Simulation summary

compound  symmetry  case  functional  remark  largest spin moment on one atom [μB]  experiment
CrCl3  -  sheet  PBE+rVV10L+U  -  2.981  -
vanadium chloride (VCl3)  -  sheet  r²SCAN  -  1.873  -
Na3Cl2I  P-3m1  Te on the I site (Te_I), on 1 of 4 sublattice sites  SCAN  -  0.438  -
LaYTa2O8  P2  W substituting for Ta (site 1 of 2), 1 in 4  PBE  doubtful  0.335  -
manganese sulfide (MnS)  R-3m  -  optB88-vdW  -  4.271  MnS (α, Fm-3m): ordered moment 5 μB (for Mn, 4.2 K)
SnGeCr2Te6  -  sheet  SCAN  -  3.091  -
sodium cobalt tin oxide (Na2CoSnO4)  C2/m  -  PBE  -  2.491  -
cubic ZnS  -  neutral antisite Zn on the S sublattice (Zn_S), 32-atom supercell  PBEsol  -  0.255  -
Ge3Si3N8  R3  Al substituting for Ge, 1 in 6  PW91  -  0.087  -
MnBi2Te4  R-3m  -  LAK  -  4.343  ordered moment 4.04 μB (for Mn, 10 K, neutron powder diffraction)
MnCl3  P3212  sheet, 1 layer  r²SCAN+rVV10  not the ground state  3.592  -
Cs2MoTlF6  Fm-3m  -  r²SCAN  -  1.706  -